DFT results

formula, symmetry, system, method, remark, result, experiment
BaMg6In2, P4/mmm, -, DFT-r2SCAN, without LO-TO splitting, maximum zone-center phonon frequency (no LO-TO splitting) 251 cm-1, -
Zn4Mg2Se4TeS, Cm, -, DFT-r2SCAN, doubtful, reciprocal of the direction-averaged inverse hole effective mass 0.524 m_e, -
Co3Ga, Fm-3m, -, PBEsol+DMFT, -, largest long-lived d-shell local moment in the paramagnetic state 1.653 Bohr magnetons; maximum short-time (τ = 0) d-shell moment 1.893 Bohr magnetons; quasiparticle mass renormalization 6.436, -
SrZn2F6, P-31m, -2% [1-100] uniaxial strain, DFT-r2SCAN, -, cell parameter a 5.240 Å; c lattice constant 5.256 Å; theoretical density 4.355 g/cm³; mean nearest-neighbor separation 2.067 Å; min. F–1NN distance 2.020 Å; maximum distance from F to its first-shell neighbors 2.036 Å, -
perovskite KZnF3, Pm-3m, -, TASK, -, theoretical smallest valence-to-conduction band gap at the same k-point 8.272 eV, -
TiWSSe3, P3m1, -, HSE06+D3(BJ), -, formation energy from the elements -0.96 eV atom⁻¹, -
Zn4SSe3, Cm, -1.5% equibiaxial strain in (001), B1WC, -, theoretical band gap 2.40 eV, -
Cd4SbAs3Br4, Cm, -, r2SCAN+D3(BJ), doubtful: it relaxed to a cell whose proportions differ from the given one's by over 8%, formation energy from the elements -0.60 eV atom⁻¹, -
wurtzite CdO, P63mc, -, DFT-HSE06, -, theoretical band gap 1.12 eV, CdO (Fm-3m): optical gap 2.3 eV
InGaAl2N3Sb, Pm, -, OFR2, -, electronic density of states near the Fermi level (within about 0.2 eV) 0.187 states/eV per atom, -
Na2TlPSe4, I-42m, at 4 GPa, DFT-HSE06, -, lowest Γ-point phonon frequency excluding acoustic modes (imaginary reported as negative) 15.01 cm-1, -
PdPtSi, F-43m, -, vdW-DF3-opt2, -, electronic density of states near the Fermi level (within about 0.2 eV) 0.469 states/eV per atom; ⟨v_F⟩ 6.309 10⁵ m/s, -
MgYCu2, P63/mmc, -, DFT-r2SCAN, -, formation energy from the elements -0.21 eV atom⁻¹, -
Mn2Co4Al3In3, I4/mmm, -, DFT-r2SCAN, -, electronic density of states near the Fermi level (within about 0.4 eV) 0.614 states/eV per atom; spin polarization ratio near the Fermi energy -34.39 %; maximum site-projected spin moment 3.666 Bohr magnetons, -
MgSc2Ta, Cmmm, -, DFT-PBEsol, -, volume 21.3 Å^3/atom, -
In2GaAs2Bi, Cm, -, AM05, doubtful: it includes the strain energy of another functional's geometry, formation energy from the elements -0.11 eV atom⁻¹, -
RbNa2As, Fm-3m, -, DFT-PBEsol, -, theoretical band gap 0.45 eV, -
CdMg3SeTe3, P3m1, -, AK13, -, theoretical smallest valence-to-conduction band gap at the same k-point 2.864 eV, -
α-VIr, -, "-1.5% [100] uniaxial strain, lateral dimensions fixed", SG4, -, lowest Γ-point phonon frequency excluding acoustic modes (imaginary reported as negative) 126.5 cm-1, -
Ga3P2Sb, I-4m2, +2.4% equibiaxial strain in (001), HSE03, -, theoretical smallest valence-to-conduction band gap at the same k-point 0.963 eV, "Ga3P2Sb (alloy, F-43m): band gap 1.65 eV (film)"
Rb2Cs2OBr2, I4/mmm, -, DFT-HSE06, -, volume 41.7 Å^3/atom, -
Ca2Sc3GaTe8, Pm, -, DFT-PBEsol, -, volume 31.2 Å^3/atom, -
Li2BaMg2Ga2, R-3m, -, PET-OMAD-S (machine-learned potential), -, bulk modulus B_0 29 GPa, -
Li3ReO4, I-42m, at 5 GPa, SCAN, -, theoretical band gap 0.93 eV, -
MgCN2, R-3m, -1.6% [11-20] uniaxial strain, DFT-HSE06, -, volume 10.8 Å^3/atom, -
Rb5NaSOTe, P4mm, -, DFT-PBEsol, -, electron band mass 0.36 m_e, -
Zn5S2SeTe2, R3m, -, DFT-PBEsol, -, theoretical smallest valence-to-conduction band gap at the same k-point 0.329 eV, -
SrSi2, P63/mmc, -, TPSS, -, electronic density of states near the Fermi level (within about 0.2 eV) 0.277 states/eV per atom, -
SrCdOTe, P63mc, -, AM05, -, volume 25.7 Å^3/atom, -
RbSrTlCl6, P312, -, DFT-r2SCAN, -, volume 35.2 Å^3/atom, -
NaBaSrO6I, F-43m, -, DFT-r2SCAN, -, volume 13.9 Å^3/atom, -
Zr3O, R-3c, at the lattice parameters of Zr3N, DFT-HSE06, -, theoretical band gap 0.00 eV, -